According to GGA-PBEsol, Li2ZnGe in P63/mmc has an electrical resistivity at 300 K of 21.8 μΩ cm. At the HSE06 hybrid DFT level, ordered K2Mg0.5Zn0.5O2 in I222 shows a calculated min. direct gap of 4.06 eV and a ρ of 3.04 g/cm3. According to GGA-PBEsol, In4Sn in P3m1 has a calculated E_gap of 0.00 eV. At the r2SCAN meta-GGA level, Ra3Hg in P63/mmc shows a volume of 63.7 Å³/atom. According to r2SCAN meta-GGA, PtB in P63/mmc has a volume of 11.7 Å³/atom. Experimentally, it has a volume of 9.91 Å³/atom (diffraction). At the r2SCAN+rVV10 level, Rb2HgTe2 in Ibam shows an E_f of -0.90 eV/atom. According to r2SCAN+rVV10, LuYO3 in R3c has a net spin moment of 0.00 μB/atom. At the r2SCAN meta-GGA level, BaSrPdO3 in Imm2 shows a volume of 16.3 Å³/atom. According to G₀W₀@r2SCAN, NaBeSb in P63/mmc has a minimum over k of Ec(k) − Ev(k) in r2SCAN-based G0W0 of 2.41 eV and an Eg,dir − Eg (G0W0 on r2SCAN) of 0.59 eV. According to HSE06 hybrid DFT, Rb4Na2Zn2O5 in C2/m has a calculated min. direct gap of 2.99 eV. According to r2SCAN meta-GGA, boron trioxide-II has a ρ of 3.10 g/cm3, a signed distance to the hull of all other phases (positive above) of 11 meV atom⁻¹ and a cohesion energy of 6.71 eV/atom. As measured, it has a density of 3.11 g/cm³ (B2O3-II). As measured, B2O3 (hexagonal, P3121) has a cohesive energy of 6.4718 eV per atom (0 K). According to r2SCAN meta-GGA, LaAuSb2 in P4/nmm has a ρ of 9.05 g/cm3 and a density of states at the Fermi level of 0.21 per eV per atom. According to r2SCAN+rVV10, CaSeO3 in P21/m has an E_f of -2.05 eV/atom. At the r2SCAN meta-GGA level, ThGeP2N6 in P1 shows a net spin moment of 0.00 μB/atom. According to HSE06 hybrid DFT, CsSb(OH)4 in C2 has a net spin moment of 0.00 μB/atom. According to a learned potential, harmonic, on a structure that the potential relaxed and DFT didn't, Ba5Zr5Ge2S19 in P21/m has a lowest Γ-point optical phonon frequency from a machine-learned potential (negative if imaginary) of 25 cm-1, a highest Γ-point phonon frequency without LO-TO splitting (machine-learning potential) of 455 cm-1, a lowest phonon frequency at cell-doubling wavevectors from a machine-learning potential (negative if imaginary) of 14 cm-1, a most negative phonon frequency (MLIP, 0 if no imaginary modes) of 0 cm-1, a maximum phonon frequency (machine-learning potential) of 460 cm-1 and an average vibrational frequency calculated with a machine-learned force field of 188 cm-1. According to r2SCAN+rVV10, CaAc2Te7 in Cmcm has a net spin moment of 0.00 μB/atom. At the r2SCAN meta-GGA level, Ra2BeF6 in Fm-3m (remark: without LO-TO splitting) shows a highest optical phonon frequency at Γ of 488 cm-1. According to GGA-PBEsol, Ca7NiGe in P-6m2 (wavelength: 633, thickness: 10) has a minimum plasma frequency over polarization directions of 2.92 eV, a median-to-maximum ratio of the plasma frequencies along the three principal axes of 1, a transparency bandwidth above the lowest plasmon energy of 0.00 eV, a reflectivity at 633 nm of 65 %, a plasmonic quality factor −ε1/ε2 at 633 nm of 1.18 and a color coordinate L* of 83. According to HSE06 hybrid DFT, BaLa2Sn3O10 in P4/mmm has a calculated min. direct gap of 4.20 eV, a ρ of 6.53 g/cm3 and a signed distance to the hull of all other phases (positive above) of 175 meV atom⁻¹. At the r2SCAN+rVV10 level, TiOCl2 in Imm2 shows a ρ of 2.90 g/cm3, a signed distance to the hull of all other phases (positive above) of 92 meV atom⁻¹ and a cohesion energy of 4.96 eV/atom. In the lab, TiOCl2 (cubic) shows a density of 2.45 g/cm³ (powder). At the HSE06 hybrid DFT level, Zn(H2PO2)2 in Pmma shows a calculated E_gap of 5.83 eV. According to self-consistent phonons (a learned potential corrected by r2SCAN, on DFT's structure as the potential relaxed it when warm), SrLaO2Br in Cmcm (temperature: 300) has a static ω_min in the supercell (SCPH, r2SCAN-corrected ML potential, T = 300 K) of 7 cm-1, a SCPH static frequency of the lowest cell-doubling phonon at 300 K with an r2SCAN-corrected MLIP of 11 cm-1, a static ω(Γ) of the lowest optical branch at T = 300 K (SCPH, ML potential corrected to r2SCAN) of 33 cm-1, a lowest optical phonon frequency at q = 0 in the static limit, if the mode is polar, at 300 K from SCPH with a machine-learned potential corrected to r2SCAN of 33 cm-1, an anharmonicity score σ^A at 300 K from SCPH using an r2SCAN-corrected MLIP of 0.22 and a volume at 300 K from SCPH with an r2SCAN-corrected machine-learned potential of 23.50 Å³/atom. According to HSE06 hybrid DFT, spinel zinc gallate in Fd-3m has a calculated E_gap of 4.40 eV. According to rev-vdW-DF2, SnI2·3H2O in C2 has an E_f of -0.84 eV/atom. According to r2SCAN, averaged at 300 K, Sr2BiVO6 in Cmc21 has an avg. mh* of 4.68 m_0. According to r2SCAN meta-GGA, Li2AgPb in F-43m has a ρ of 7.26 g/cm3, a signed distance to the hull of all other phases (positive above) of -17 meV atom⁻¹ and a density of states at the Fermi level of 0.27 per eV per atom. According to r2SCAN meta-GGA, scheelite zirconium germanate has an ε∞ of 4.53, a lowest zone-center optical phonon frequency of 169 cm-1, a maximum phonon frequency ω_max at Γ (with NAC) of 832 cm-1 and an average polar-mode frequency ⟨ω⟩ of 260 cm-1. At the r2SCAN+rVV10 level, K2IrC2 in P-3m1 shows a net spin moment of 0.00 μB/atom. According to G0W0 with spin-orbit coupling, monoclinic yttrium niobate has a calculated E_gap of 5.73 eV. Experimentally, it has a band gap of 4.56 eV (monoclinic fergusonite, powder, 300 K, diffuse reflectance). At the r2SCAN meta-GGA level, RhSi3As3 in Cm shows an ε∞ of 16.98. At the r2SCAN meta-GGA level, Ni3BeB4 in Pmm2 shows a net spin moment of 0.00 μB/atom.